Computed values

MoCrPt6 (space group P4/mmm), +1% biaxial strain in the (100) plane
functional: PBEsol
length of lattice vector c: 7.876 Å
calculated density: 18.36 g/cc
average distance from each atom to its closest neighbor: 2.742 Å
shortest bond length from Pt to its first coordination sphere: 2.738 Å
maximum first-shell Pt–neighbour separation r_max: 2.798 Å
ε⊥ (normal to the (100) plane): -1.129 %

ordered CaS0.25Se0.75 (space group R-3m)
functional: r2SCAN
second-order elastic constant C33: 95.21 GPa
second-order elastic constant C44: 43.82 GPa
Poisson's ratio (Hill): 0.218
longitudinal sound velocity vl (polycrystalline): 5.457 km/s
polycrystalline shear wave velocity: 3.276 km/s
elastic-constant Debye temperature TD: 366.7 K

CsCl-type strontium selenide (space group Pm-3m)
functional: DD-RSH-CAM
calculated minimum direct band gap: 2.424 eV
expt.: SrSe (Fm-3m): smallest direct gap = 4.47 eV (single crystal, optical spectra)

K2O8IBr (space group I-4m2)
functional: PBEsol
calculated minimum direct band gap: 2.233 eV

MgZn2 (space group C2/c)
functional: r2SCAN
unit-cell parameter a: 8.490 Å
b lattice parameter: 4.740 Å
length of lattice vector c: 5.765 Å
calculated density: 5.279 g/cc
average distance from each atom to its closest neighbor: 2.723 Å
lattice parameter β (conventional cell): 122.7 degrees
expt.: MgZn2 (η', distorted Ni2In (B8_2) type, P21/m): density = 4.34 g/cm³ (density from lattice constants, precipitate in Al-Zn-Mg alloy, electron diffraction)

Mn2MoN (space group R3m), +2% biaxial strain in the (11-20) plane, other dimensions held
functional: HISS
remark: doubtful: the cells may be in different spin or electronic states, so their differences needn't come from the stated change
largest local magnetic moment (spin contribution): 3.605 μB

YAg5 (space group C2/m)
functional: SevenNet-0 (machine-learned potential)
Voigt–Reuss–Hill shear modulus: 17.54 GPa
Young's modulus E in the Hill approximation: 48.70 GPa
Poisson's ratio (Hill): 0.388
longitudinal sound velocity vl (polycrystalline): 3.325 km/s
polycrystalline shear wave velocity: 1.421 km/s
elastic-constant Debye temperature TD: 176.1 K

CuHg2AlSe4 (space group Cm)
functional: HSE06
calculated band-gap energy: 0.6 eV

BiNbO4 (bismuth niobate) (space group C2/c), +1.5% biaxial strain in the (010) plane
functional: HSE06
unit-cell parameter a: 7.247 Å
b lattice parameter: 11.09 Å
length of lattice vector c: 5.159 Å
calculated density: 7.617 g/cc
average distance from each atom to its closest neighbor: 1.973 Å
shortest bond length from O to its first coordination sphere: 1.869 Å
expt.: unstrained BiNbO4 (phase not stated): density = 7.297 g/cm³ (from XRD lattice parameters)

GaSBr (space group Amm2)
functional: RPA@r2SCAN
formation energy from the elements: -0.8 eV atom⁻¹

spinel zinc gallate, +1.5% biaxial strain in the (001) plane
functional: M08-HX
calculated band-gap energy: 7.9 eV

TiCl2 (space group Fmm2), +1% biaxial strain in the (010) plane, other dimensions held
functional: rVV10
remark: doubtful
electron effective mass m*: 1.30 m0

HfV2CrC4 (space group R3m)
functional: r2SCAN
remark: doubtful
formation energy from the elements: -0.5 eV atom⁻¹

Lu4GeAsSe2 (space group P2/m)
functional: vdW-DF-C09
average DOS within approximately ±0.2 eV of the Fermi level: 0.210 states/eV per atom

Fe5Ga2Sn (space group I4/mmm)
functional: MACE-MPA-0 (machine-learned potential)
remark: doubtful: it relaxed to a cell whose proportions differ from the given one's by over 8%
K0: 138 GPa

Nb3Sb2 (space group R-3m), at 4 GPa
functional: r2SCAN+D3(BJ)-ATM
cell volume per atom: 21 Å3/atom

Li5PS4Cl2 (space group Amm2)
functional: HSE06
calculated band-gap energy: 3.8 eV

UMn2Ge2 (space group I4/mmm)
functional: LDA
magnetic moment: 1.0 μB per atom
expt.: net moment = 1.2 μB/atom (roughly, at a low temperature, by pulsed-field magnetisation, on a single crystal)

CrPt2In (space group P4/mmm)
functional: AM05
remark: doubtful: it includes the strain energy of another functional's geometry
formation energy from the elements: -0.2 eV atom⁻¹

VFeAs2 (space group Pmc21)
functional: PBEsol
average DOS within approximately ±0.2 eV of the Fermi level: 0.724 states/eV per atom
near-EF spin polarization: -12.58 %
Voigt–Reuss–Hill shear modulus: 90.91 GPa
Young's modulus E in the Hill approximation: 229.8 GPa
largest local magnetic moment (spin contribution): 1.157 μB
Poisson's ratio (Hill): 0.264

Al2Ga2SnO8 (space group C2/m)
functional: evGW0@r2SCAN
calculated minimum direct band gap: 5.617 eV

Eu3ScPt4 (space group P4/mmm)
functional: HSE06
magnetic moment: 2.6 μB per atom

GePTe3 (space group R-3)
functional: MACE-MPA-0+D3(BJ) (machine-learned potential)
formation energy from the elements: 0.1 eV atom⁻¹

KNiRhCl6 (space group P-31c)
functional: r2SCAN
remark: doubtful: it includes the strain energy of another functional's geometry
energy relative to the P312 ordering: -1.101 meV atom⁻¹

RhSn2 (space group Fm-3m)
functional: r2SCAN
K0: 114 GPa

manganese aluminum boride MAB phase (space group Cmmm), -1.2% biaxial strain in the (100) plane
functional: HSE06
average DOS within approximately ±0.2 eV of the Fermi level: 0.098 states/eV per atom
near-EF spin polarization: 99.26 %
largest local magnetic moment (spin contribution): 0.616 μB
elastic strain energy: 4.584 meV atom⁻¹
average of the two in-plane principal stresses (tension taken as positive): -7.126 GPa
expt.: unstrained Mn2AlB2 (Cmmm): ordered moment = 0.71 μB (for Mn, at 1.6 K, by neutron diffraction)

Sn3Pb4SeTe6 (space group C2/m)
functional: PET-OMat-S (machine-learned potential)
Voigt–Reuss–Hill shear modulus: 18.19 GPa
Young's modulus E in the Hill approximation: 47.26 GPa
Poisson's ratio (Hill): 0.299
longitudinal sound velocity vl (polycrystalline): 2.981 km/s
polycrystalline shear wave velocity: 1.595 km/s
elastic-constant Debye temperature TD: 164.2 K

Fe4Pt (space group I4/m), spins up-up-down
functional: AM05
magnetic moment: 0.4 μB per atom

Cd2Zn4STe2Se3 (space group Cm), -1% biaxial strain in the (001) plane
functional: HSE06
calculated minimum direct band gap: 1.807 eV
elastic strain energy: 2.045 meV atom⁻¹
average of the two in-plane principal stresses (tension taken as positive): -1.087 GPa

Cd5ZnS3Te3 (space group Cm)
functional: AM05+U
electron effective mass m*: 0.09 m0

Ta2Co2AlP (space group I-42d)
functional: PBEsol
cell volume per atom: 15 Å3/atom

CsNaBi2Ti4O12 (space group Amm2)
functional: r2SCAN
remark: doubtful
electron effective mass m*: 1.25 m0